DFT results

1. ordered GeS0.5Se0.5 (P4/mmm, no. 123): PET-OMAD-S (machine-learned potential) volume 20.3 Å³/atom
2. InAuS2 (P42/m, no. 84): HSE06+BSE binding energy of the lowest direct exciton 0.789 eV, energy of the lowest bright exciton 3.406 eV, refractive index at 589 nm with excitons 2.357
3. 36H-silicon carbide, +3% strain applied along the [0001] axis: DFT (r2SCAN) energy relative to the unstrained cell 15.72 meV/atom, uniaxial stress, positive in tension 15.92 GPa
4. HgAgAu5Pd2 (P-1, no. 2), P-1 atomic arrangement with 100% mixed pairs: PET-MAD-S 1.6 (machine-learned potential) bulk modulus 116 GPa
5. InCa2 (Cmcm, no. 63), pressure: 3 GPa: DFT (r2SCAN) volume 29.3 Å³/atom; vs measured: InCa2 (Pnma) at ambient pressure: volume = 32.53 Å³/atom (diffraction)
6. C8H7BrO2 (P-1, no. 2): rVV10 (remark: doubtful) mean electron mass 6.05 m_e
7. Fe3SrBa2O9 (P-3m1, no. 164): DFT (r2SCAN) (remark: doubtful: the cell's symmetry or starting geometry may have kept it from a lower structure) shortest distance from Fe to its first shell of neighbours 1.945 Å, longest distance from Fe to its first shell of neighbours 1.957 Å
8. MnP-type iridium monosilicide, under biaxial strain of +1.5% in the (001) plane, other dimensions fixed: WC theoretical band gap 0.00 eV